Simulation summary

DFT (LDA) gives a neutral Se vacancy (V(Se)) (site 2 of 3) in trigonal ordered InSe0.75S0.25 in P3m1 (32-site supercell) (remark: doubtful) a computed maximum bandgap in the neighbourhood of the Fermi energy of 0.383 eV.

PBE+D3(BJ) gives Ga3Al3Sb2P4 in Cm (remark: doubtful) a directionally averaged hole effective mass (harmonic mean) of 0.366 m₀.

r2SCAN+rVV10 gives a (11-20) thin film of ordered Ga0.5Al0.5N (thickness ≈ 8 Å) a conduction band minimum below the vacuum level of 3.52 eV.

DFT-PBEsol predicts that a (0001) slab of trigonal SnO2 in P3121 (film thickness 12.8 Å) has a computed bandgap of 1.42 eV. In experiments on SnO2 (phase not stated), the band gap is 3.5 eV (approximate value, undoped n-type).

DFT-PBEsol gives a (110) slab of tetragonal ordered Sc0.5In0.5N in P4/mmm (film thickness 6.8 Å) a work function φ of 3.90 eV.

DFT-PBEsol gives rocksalt ScN a volume per atom of 11.1 Å³/atom. Experiment gives ScN (Fm-3m) a volume of 11.46 Å³/atom (diffraction).

DFT-PBEsol gives substitutional Y on the Sn site (Y(Sn)) in tetragonal Pb2SnTiO6 in P4mm (1-in-4 replacement) a lattice parameter a of 5.591 Å, a lattice constant c of 4.363 Å, an avg. dopant–NN distance (6 neighbors) of 2.231 Å and a lattice volume change on a per-atom basis of 3.634 %.

rigid-ion Morse (force field) predicts that a (100) slab of orthorhombic TiGeO4 in Imm2 (film thickness 5.6 Å) has a surface energy per unit area of 0.30 J/m2.

DFT-PBE gives a (100) slab of orthorhombic ordered Hf0.5Zr0.5N in Pmmn (film thickness 9.4 Å) (remark: doubtful: it includes the strain energy of another functional's geometry) a surface energy per unit area of 2.55 J/m2.

PBE+D2 gives a (11-20) thin film of NiSe (~10 Å thick, outermost Se replaced by S) a work function φ of 5.17 eV.

DFT-PBEsol predicts that LiNbO3 in C2/m has a volume per atom of 11.9 Å³/atom. Experiment gives LiNbO3 (R3c) a volume of 10.62 Å³/atom (293 K, diffraction).

DFT-PBE gives HfTiGe2 in Pmma an E_form of -0.47 eV per atom.

DFT (r2SCAN) gives TiCrB4 in P6/mmm a lattice parameter a of 3.022 Å and a lattice constant c of 6.222 Å.

DFT (r2SCAN) predicts that substitutional P on the O site (P(O)) (site 2 of 2) in layered Li2MnO3 (1-in-18 replacement) has a lattice parameter a of 5.010 Å, a unit cell dimension b of 8.613 Å, a lattice constant c of 5.120 Å, an avg. dopant–NN distance (6 neighbors) of 2.291 Å and a lattice volume change on a per-atom basis of 5.548 %.

DFT-PBE predicts that a (110) thin film of InP (~8 Å thick, outermost P replaced by Sb) has a conduction band minimum below the vacuum level of 3.59 eV.

DFT-PBEsol predicts that hexagonal GeO2 (remark: doubtful) has a mean NN distance of 1.752 Å and an average distance from Ge to its 4 nearest neighbors of 1.755 Å.